{"compound": "α1-chromium(II) diphosphate", "space_group": "C2/c", "method": "r2SCAN+U", "volume [Å³ per atom]": 11.9, "experiment": "volume = 11.83 Å³/atom (140 K, diffraction)"}
{"compound": "monoclinic Cs₃NdAc₂Te₆", "space_group": "C2/m", "method": "r2SCAN+rVV10", "energy of formation [eV per atom]": -1.75}
{"compound": "Zn2Pd3O8", "space_group": "C2/m", "method": "r2SCAN", "gap slope with pressure [meV/GPa]": 13.7, "calculated gap slope with log volume [eV]": -1.95, "calculated least direct gap slope with log volume [eV]": -1.62, "hydrostatic bulk modulus [GPa]": 142}
{"compound": "tetragonal Sc₂TiMnSi₂", "space_group": "P4̄m2", "method": "r2SCAN", "unscreened plasma energy of free electrons [eV]": 2.47, "least unscreened plasma energy over polarisations [eV]": 1.32, "lowest plasmon [eV]": 16.35, "sunlight absorbed by an opaque piece [%]": 49, "daylight through a 10 nm film [%]": 27, "width of hyperbolic range [eV]": 0.00}
{"compound": "monoclinic La₆As₃P₂Te", "space_group": "C2/m", "method": "r2SCAN+rVV10", "field gradient Vzz (P) [×10²¹ V/m²]": -0.20, "field gradient's asymmetry (P)": 0.38, "field gradient Vzz (Te) [×10²¹ V/m²]": -1.14, "field gradient's asymmetry (Te)": 0.40}
{"compound": "Mg2PdSn2", "space_group": "I41/amd", "method": "r2SCAN", "remark": "metallic, and in good metals electrons carry most of the heat", "bulk over shear modulus": 2.83, "longitudinal sound speed [km/s]": 4.15, "transverse sound speed [km/s]": 2.04, "mean sound speed [km/s]": 2.29, "Debye temperature [K]": 245, "minimum lattice thermal conductivity [W/(m K)]": 0.59}
{"compound": "monoclinic Ca₂ScWO₆", "space_group": "C2/m", "method": "r2SCAN+U", "volume [Å³ per atom]": 12.2}
{"compound": "orthorhombic ReSe₂Cl₁₂", "space_group": "Fdd2", "method": "r2SCAN+rVV10", "mean spins with what they induce (Re) [μB]": 3}
{"compound": "La5Zn2Sn5", "space_group": "C2/m", "method": "r2SCAN", "reflectance (450 nm) [%]": 46, "reflectance (550 nm) [%]": 47, "reflectance (633 nm) [%]": 50, "reflectance (650 nm) [%]": 50}
{"compound": "rhombohedral C₆H₁₂PN₃S", "space_group": "R3m", "method": "HSE06", "calculated least direct gap [eV]": 5.73, "calculated band gap with spin-orbit coupling [eV]": 5.51}
{"compound": "Y6GeSe2S3", "space_group": "C2/m", "method": "r2SCAN", "electrons per atom (filled shells, Y 4d)": 2.1, "electrons per atom (filled shells, Ge 4s)": 1.3, "band centre from the Fermi level (filled shells, Ge 4s) [eV]": -8.82, "electrons per atom (filled shells, Ge 4p)": 3.2, "band centre from the Fermi level (filled shells, Ge 4p) [eV]": -2.22, "electrons per atom (filled shells, Se 4p)": 4.6}
{"compound": "tetragonal Ti₃Se", "space_group": "I4̄", "method": "r2SCAN", "colour CIELAB (L*)": 79, "colour CIELAB (a*)": 0.00, "colour CIELAB (b*)": 4, "colour CIELAB (C*)": 4}
{"compound": "tetragonal Na₂CuSiS₄", "space_group": "I4̄", "method": "r2SCAN", "electrons per atom (filled shells, Cu 3d)": 9.5, "band centre from the valence band top (filled shells, Cu 3d) [eV]": -2.48, "electrons per atom (filled shells, Si 3p)": 2.2, "electrons per atom (filled shells, S 3p)": 4.9, "band centre from the valence band top (filled shells, S 3p) [eV]": -2.47}
{"compound": "KGaAsH", "space_group": "P3m1", "method": "r2SCAN", "mean electron mass [electron masses]": 0.11}
{"compound": "tetragonal ZrTi₂Ni₄Sb₄", "space_group": "I4̄2m", "method": "HSE06", "calculated least direct gap [eV]": 1.39, "calculated band gap with spin-orbit coupling [eV]": 0.91, "calculated least direct gap with spin-orbit coupling [eV]": 1.35}
{"compound": "Sr2Ir2Ga", "space_group": "C2/c", "method": "r2SCAN", "unscreened plasma energy of free electrons [eV]": 2.66, "least unscreened plasma energy over polarisations [eV]": 2.22, "lowest plasmon [eV]": 11.94, "sunlight absorbed by an opaque piece [%]": 53, "daylight through a 10 nm film [%]": 29, "width of hyperbolic range [eV]": 0.00}
{"compound": "trigonal KBiMgF₆", "space_group": "P3̄1c", "method": "r2SCAN", "quadrupole coupling size (Bi) [MHz]": 177, "highest NQR line (Bi) [MHz]": 29.5, "field gradient Vzz (Mg) [×10²¹ V/m²]": 0.37, "field gradient's asymmetry (Mg)": 0.00, "quadrupole coupling size (Mg) [MHz]": 1.76, "highest NQR line (Mg) [MHz]": 0.527}
{"compound": "orthorhombic MnCo₃Zn", "space_group": "Cmcm", "method": "r2SCAN", "energy of formation [eV per atom]": -0.04}
{"compound": "cubic Ti₃Zn", "space_group": "Pm3̄n", "method": "r2SCAN", "log moment slope with log volume": 4.73, "hydrostatic bulk modulus [GPa]": 114}
{"compound": "Sr2YAu2", "space_group": "P4/mbm", "method": "r2SCAN", "electrons per atom (filled shells, Y 4d)": 2.1, "band centre from the Fermi level (filled shells, Y 4d) [eV]": -1.60, "electrons per atom (filled shells, Au 5d)": 9.8, "band centre from the Fermi level (filled shells, Au 5d) [eV]": -4.88}
{"compound": "monoclinic La₆SnS₅", "space_group": "C2/m", "method": "r2SCAN+rVV10", "width of hyperbolic range [eV]": 0.00, "mean interband ε2 from 800 to 2500 nm": 9.9}
{"compound": "monoclinic C₁₂H₁₄BrNO₂", "space_group": "P2₁", "method": "r2SCAN+rVV10", "mean Bader basin volume (C) [Å³]": 9.2, "mean Bader basin volume (H) [Å³]": 6.2, "mean Bader basin volume (O) [Å³]": 16.0, "mean Bader basin volume (N) [Å³]": 10.8, "mean Bader basin volume (Br) [Å³]": 35.2}
{"compound": "szomolnokite (FeSO₄·H₂O)", "space_group": "C2/c", "method": "HSE06", "calculated least direct gap [eV]": 4.34}
{"compound": "rhombohedral Bi₂CuUS₆", "space_group": "R3", "method": "r2SCAN+rVV10", "mean electron mass [electron masses]": 2.40}
{"compound": "orthorhombic Fe₁₂SiB₅", "space_group": "Immm", "method": "r2SCAN", "states at the Fermi level per eV per atom of its element (Fe 3d)": 0.72, "states at the Fermi level per eV per atom of its element (Si 3p)": 0.24, "states at the Fermi level per eV per atom of its element (B 2p)": 0.18}
{"compound": "tetragonal Rb₄Ag₃F₁₀", "space_group": "I4/mmm", "method": "r2SCAN", "mean Bader basin volume (Rb) [Å³]": 25.3, "mean Bader basin volume (Ag) [Å³]": 14.1, "mean Bader basin volume (F) [Å³]": 15.0}
{"compound": "orthorhombic YZrCo₂", "space_group": "Amm2", "method": "r2SCAN", "nearest neighbours (Co–Co) [Å]": 2.31, "nearest neighbours (Zr–Co) [Å]": 2.68, "nearest neighbours (Y–Co) [Å]": 2.82}
{"compound": "tetragonal CoGaWO₆", "space_group": "P4₂nm", "method": "r2SCAN+U", "electron mass (in the ab plane) [m_e]": 1.1, "electron mass (along c) [m_e]": 2.2}
{"compound": "trigonal BaMgZnBi₂", "space_group": "P3m1", "method": "r2SCAN+rVV10", "colour CIELAB (L*)": 72, "colour CIELAB (a*)": 2, "colour CIELAB (b*)": -4, "colour CIELAB (C*)": 4}
{"compound": "rhombohedral V₂IrC", "space_group": "R3̄m", "method": "r2SCAN", "volume [Å³ per atom]": 11.4}
{"compound": "CsRb2PuF6", "space_group": "P21/c", "method": "r2SCAN", "energy above hull [meV/atom]": 33, "cohesive energy [eV/atom]": 4.46, "density [g/cm³]": 4.75, "formation energy with spin-orbit coupling [eV/atom]": -3.381}
{"compound": "Ba3Ca2", "space_group": "Cmcm", "method": "r2SCAN", "volume [Å³ per atom]": 56.4}